{"compound": "anti-K2NiF4-type K4OBr2", "system": "+2% strain applied along the [110] axis", "method": "HSE06@PBE", "calculated smallest direct gap [eV]": 2.482}
{"compound": "orthorhombic BaSi2", "system": "(010) in-plane biaxial strain of +1.5%, no out-of-plane cell relaxation", "method": "B1WC", "calculated smallest direct gap [eV]": 1.726, "experiment": "BaSi2 (Pnma): smallest direct gap = 1.39 eV (film, 500 nm, 295 K, direct absorption edge from photocurrent spectrum)"}
{"compound": "Sc3InAlN5", "space_group": "R3m", "method": "HSEsol", "calculated smallest direct gap [eV]": 2.772}
{"compound": "yttrium oxide Y2O3", "space_group": "Pbca, #61", "system": "with the lattice vectors of In2O3", "method": "GW (G₀W₀@PBE)", "calculated smallest direct gap [eV]": 6.164, "experiment": "unstrained Y2O3 (Ia-3): band gap = 5.6 eV (approximate value)"}
{"compound": "Al5P2Bi3", "space_group": "Imm2, #44", "system": "with the lattice vectors of Al5P2Sb3", "method": "hybrid DFT (HSE06)", "calculated smallest direct gap [eV]": 0.358}
{"compound": "strontium copper oxide SrCu2O4", "space_group": "I41/a, #88", "method": "hybrid DFT (HSE06)", "calculated smallest direct gap [eV]": 2.251}
{"compound": "KMgSbBr2Cl4", "space_group": "C2, #5", "method": "hybrid DFT (HSE06)", "calculated smallest direct gap [eV]": 4.142}
{"compound": "Lu2ScAuO6", "space_group": "P-1", "system": "on the lattice of Lu2ScCuO6", "method": "DFT-PBEsol", "calculated smallest direct gap [eV]": 2.236}
{"compound": "CdSeO4", "space_group": "Cmcm", "method": "hybrid DFT (HSE06)", "calculated smallest direct gap [eV]": 4.263}
{"compound": "Cd2Zn3STe4", "space_group": "R3m, #160", "system": "under +2.25% shear between [1-100] and [11-20]", "method": "WC", "calculated smallest direct gap [eV]": 0.201}
{"compound": "CdPbO2", "space_group": "Pmm2", "system": "at 8 GPa", "method": "PBEsol+D3(BJ)", "calculated smallest direct gap [eV]": 1.245}
{"compound": "Mg2Cd3S3Se2", "space_group": "Imm2", "system": "-1% uniaxial strain along [001]", "method": "DFT-PBEsol", "calculated smallest direct gap [eV]": 1.338}
{"compound": "lead titanium oxide PbTi3O7", "space_group": "P21/m, #11", "system": "+3% strain applied along the [010] axis", "method": "B1WC", "calculated smallest direct gap [eV]": 3.602}
{"compound": "calcium lead telluride CaPb2Te3", "space_group": "Immm, #71", "system": "ε = +1% along [010], all other strain components zero", "method": "mBJ", "calculated smallest direct gap [eV]": 1.762}
{"compound": "CsHI2", "space_group": "I4/mcm", "system": "-1.5% uniaxial strain along [100]", "method": "hybrid DFT (HSE06)", "calculated smallest direct gap [eV]": 4.818, "hole mass (harmonic mean over directions) [m_e]": 1.099, "energy relative to the unstrained cell [meV/atom]": 0.274, "uniaxial stress, positive in tension [GPa]": -0.134}
{"compound": "intermetallic RbKNaBi", "space_group": "P63mc, #186", "method": "rSCAN", "calculated smallest direct gap [eV]": 0.243}
{"compound": "gold aluminum sulfide AuAlS2", "space_group": "I-42d, #122", "method": "vdW-DF3-opt1", "calculated smallest direct gap [eV]": 0.730}
{"compound": "SnTeS4", "space_group": "P-1, #2", "system": "(100) in-plane biaxial strain of -0.5%", "method": "revM11", "calculated smallest direct gap [eV]": 5.978}
{"compound": "MgPb2ZnTe4", "space_group": "Pmm2", "method": "AM05", "calculated smallest direct gap [eV]": 0.835}
{"compound": "C16H4F6P2Se2", "space_group": "P-1", "method": "HSE06+D3", "calculated smallest direct gap [eV]": 2.273}
{"compound": "TeAsI", "space_group": "P3m1, #156", "method": "DD-r²SCANH", "calculated smallest direct gap [eV]": 1.505}
{"compound": "β-InSe", "space_group": "P63/mmc, #194", "system": "-2% strain applied along the [0001] axis", "method": "HSE06+D3", "calculated smallest direct gap [eV]": 1.119, "experiment": "unstrained InSe (P63/mmc): band gap = 1.34 eV (12 K, photoluminescence)"}
{"compound": "barium tin sulfide Ba5SnS6", "space_group": "C2/m, #12", "method": "AK13", "calculated smallest direct gap [eV]": 3.584}
{"compound": "ScGeSbSe4", "space_group": "R3m, #160", "system": "(0001) in-plane biaxial strain of +0.8%", "method": "rev-vdW-DF2", "calculated smallest direct gap [eV]": 0.241}
{"compound": "palmierite-type Sr3V2O8", "method": "PBE0", "calculated smallest direct gap [eV]": 6.311, "experiment": "band gap = 3.75 eV (powder, UV-vis diffuse reflectance)"}
{"compound": "rubidium zinc phosphide RbZnP", "space_group": "P-6m2, #187", "method": "hybrid DFT (HSE06)", "calculated smallest direct gap [eV]": 1.433, "shear modulus (Hill average) [GPa]": 25.79, "Young's modulus (Hill average) [GPa]": 62.97, "elastic constant C11 [GPa]": 108.0, "elastic constant C12 [GPa]": 30.36, "elastic constant C13 [GPa]": 7.54}
{"compound": "InAl5P2As4", "space_group": "P3m1, #156", "system": "external pressure of 1.5 GPa", "method": "MS1", "calculated smallest direct gap [eV]": 1.731}
{"compound": "Cs2LiRhF6", "space_group": "P-3m1", "system": "+1% uniaxial strain along [11-20]", "method": "hybrid DFT (HSE06)", "calculated smallest direct gap [eV]": 4.798}
{"compound": "Cs2InSbI6", "space_group": "Fm-3m", "method": "hybrid DFT (HSE06)", "calculated smallest direct gap [eV]": 0.185}
{"compound": "calcium copper cadmium phosphide Ca3Cu2Cd2P4", "space_group": "P-3m1, #164", "method": "hybrid DFT (HSE06)", "calculated smallest direct gap [eV]": 1.507}
{"compound": "BaSrTi2Sn4O12", "space_group": "I4mm", "system": "-1% biaxial strain in the (001) plane", "method": "M06-2X", "calculated smallest direct gap [eV]": 6.695}
{"compound": "MgLi2SiS2Se2", "space_group": "C2", "method": "hybrid DFT (HSE06)", "calculated smallest direct gap [eV]": 3.964, "hole mass (harmonic mean over directions) [m_e]": 1.283}